{"compound": "ordered Ga0.75Al0.25Sb", "space_group": "No. 38", "system": "+2.4% uniaxial strain parallel to [001]", "method": "DFT (r2SCAN)", "strain-induced change in total energy [meV atom⁻¹]": 3.348, "longitudinal stress in uniaxial tension (+) or compression (−) [GPa]": 1.571}
{"compound": "MgIn2Se3S", "space_group": "No. 1", "method": "DFT (LDA)", "electron effective mass m* [m_e]": 0.14}
{"compound": "ordered Ge0.8Sn0.2S0.6Se0.4", "space_group": "No. 44", "method": "DFT-PBEsol", "D_calc [g/cm^3]": 5.158, "average nearest-neighbour interatomic distance [angstrom]": 2.617, "a [angstrom]": 3.860, "unit cell dimension b [angstrom]": 5.535, "unit-cell edge length c [angstrom]": 19.99, "average Ge-site bond length (6 nearest neighbors) [angstrom]": 2.766}
{"compound": "KAuTe", "space_group": "No. 194", "method": "HSE12s", "volume per atom [A^3/atom]": 31.6, "experiment": "volume 30.36 Å³/atom (diffraction)"}
{"compound": "PdCu5", "space_group": "Cmmm", "method": "EAM (force field)", "lowest Γ-point phonon frequency excluding acoustic modes (imaginary reported as negative) [cm⁻¹]": 124.2}
{"compound": "AgCuSi", "space_group": "No. 216", "method": "DFT (LDA)", "N(E) within ~0.2 eV of EF [states/eV per atom]": 0.364, "Fermi velocity averaged over the Fermi surface [10⁵ m/s]": 11.10}
{"compound": "Nb4N5", "space_group": "No. 87", "system": "+1.5% uniaxial deformation along [100], cell otherwise fixed", "method": "v2-sregTM", "N(E) within ~0.2 eV of EF [states/eV per atom]": 0.230}
{"compound": "ZrTiHfN3", "space_group": "No. 44", "system": "constrained to the ZrTiNbN3 lattice", "method": "hybrid DFT (HSE06)", "N(E) within ~0.2 eV of EF [states/eV per atom]": 0.301}
{"compound": "InAl3N3Sb", "space_group": "Pm", "method": "PET-OMAD-S (machine-learned potential)", "lowest Γ-point phonon frequency excluding acoustic modes (imaginary reported as negative) [cm⁻¹]": 97.18}
{"compound": "SrLaAgGe", "space_group": "No. 216", "method": "DFT-PBEsol", "arithmetic mean of the Voigt and Reuss shear moduli [GPa]": 26.46, "Hill Young's modulus EH [GPa]": 67.98, "elastic constant C11 [GPa]": 84.35, "elastic constant C12 [GPa]": 36.74, "elastic constant C44 [GPa]": 28.39, "Poisson's ratio (Voigt–Reuss–Hill average)": 0.285}
{"compound": "NaBa4B3N6", "space_group": "Im-3m", "method": "PET-OMat-S (machine-learned potential)", "ΔHf [eV atom⁻¹]": -1.02}
{"compound": "CaNbVO6", "space_group": "No. 8", "method": "DFT-PBEsol", "orientationally averaged electronic relative permittivity εr,∞": 4.845, "n_avg (long-wavelength limit, mean over directions)": 2.201}
{"compound": "BaSrAuSb", "space_group": "No. 216", "method": "DFT (LDA)", "lowest Γ-point phonon frequency excluding acoustic modes (imaginary reported as negative) [cm⁻¹]": 56.54}
{"compound": "Sc2YAl2N5", "space_group": "R3m", "system": "-1.5% biaxial strain in the (0001) plane", "method": "hybrid DFT (HSE06)", "lattice strain Δd/d0 of the (0001) planes [%]": 0.544}
{"compound": "InGa2Te2Se", "space_group": "No. 8", "system": "(001) in-plane biaxial strain of -3%", "method": "rVV10", "lowest Γ-point phonon frequency excluding acoustic modes (imaginary reported as negative) [cm⁻¹]": 32.48}
{"compound": "Rh6Al2B", "space_group": "No. 225", "method": "DFT-PBEsol", "B0 [GPa]": 240}